[PBEsol] MgGeO3 [C2/m], In at the Ge position, doped with 25% indium: total magnetic moment per cell = 1 μB, largest atomic spin magnetic moment = 0.339 μB
[r²SCAN] SnGeSeTe [Pmc21]: m_e* = 0.18 m_e
[LDA] HfZrS4 [C2/m], 2D sheet, 1L: calculated E_g = 1.00 eV
[PBE+D3(BJ)] NbWS2Se2 [P3m1], Sb at the Se position (next to 3 Nb), doped with 25% antimony: unit-cell parameter a = 3.248 Å, c-axis lattice parameter = 12.73 Å, mean dopant-site bond length (CN = 3) = 2.997 Å, ΔV/V (per-atom volumes) = 1.061 %
[PBEsol] wurtzite AlP: calculated largest spacing between adjacent energy levels near the Fermi level = 1.821 eV, calculated HOMO-LUMO gap = 1.821 eV; vs measured: AlP (F-43m): band gap 2.45 eV (300 K, indirect absorption edge)
[LDA] cuprite-type Ag2O(111), 11.1 Å thick: ionization energy = 5.55 eV
[LDA] anti-CdI2-type Ti2O [P-3m1]: mean atomic volume = 11.6 Å³ per atom
[SevenNet-l3i5+D3(BJ) (machine-learned potential)] rock-salt RbBr [Fm-3m]: mean atomic volume = 40.7 Å³ per atom; vs measured: volume 40.65 Å³/atom (diffraction)
[PBE] PdAgCuIn(11-20) [P3m1], 9.1 Å thick: average nearest-neighbor distance = 2.602 Å, vertical distance between the film's topmost and bottommost nuclei = 8.693 Å, minimum nearest-neighbour distance = 2.462 Å
[LDA] Cd2HgSeTe2(010) [Imm2], 9.2 Å thick: ionization energy = 5.42 eV
[PBE] Ga4AlSb5 [Imm2]: B_0 = 45 GPa
[r²SCAN] HfB2, (11-20) film, about 8 Å thick: work function = 4.32 eV
[SevenNet-l3i5 (machine-learned potential)] BaCa5(100) [C2/m], 9.8 Å thick: γ_surf = 0.18 J/m2
[LDA] Bi2SSe2 [R-3m], 2D sheet, 2-layer-thick film: conduction band minimum below the vacuum level = 5.42 eV
[LDA] LiFeSSe(11-20) [P3m1], 5.3 Å thick (remark: doubtful): work function = 5.03 eV
[PBEsol] BeCd5 [R32]: c-axis resistivity–mean free path product = 12.95 10⁻¹⁶ Ω m²